Calculated properties

HgCu2SiS4 in Pmn2_1, substitutional C impurity at the S site (CS) (site 3 of 3), dopant: C, 6.25% by GW (G0W0@r2SCAN) (remark: doubtful) => calculated largest eigenvalue gap in the neighborhood of the Fermi level 0.712 eV, calculated HOMO-LUMO gap 0.712 eV
CdZn4S5 in Cm, neutral Cd interstitial, 30-atom cell by EV93 => calculated largest eigenvalue gap in the neighborhood of the Fermi level 1.473 eV, calculated HOMO-LUMO gap 1.075 eV [experimental value: CdZn4S5 (alloy, F-43m): band gap = 3.25 eV (film, 190 nm, optical absorption)]
Al2Ga5N5P2 in P1, neutral Al vacancy defect (VAl) (4-fold site), calculated in a cell of 28 atoms by DFT-HSE06 => calculated largest eigenvalue gap in the neighborhood of the Fermi level 0.723 eV, calculated HOMO-LUMO gap 0.000 eV
HfS3 in P2_1/m, substitutional Zn impurity at the S site (ZnS) (site 2 of 3), site fraction 1/24 by rVV10 => calculated largest eigenvalue gap in the neighborhood of the Fermi level 0.471 eV, calculated HOMO-LUMO gap 0.359 eV [experimental value: undoped HfS3 (ZrSe3 type, P21/m): optical gap = 1.95 eV (diffuse reflectance spectroscopy)]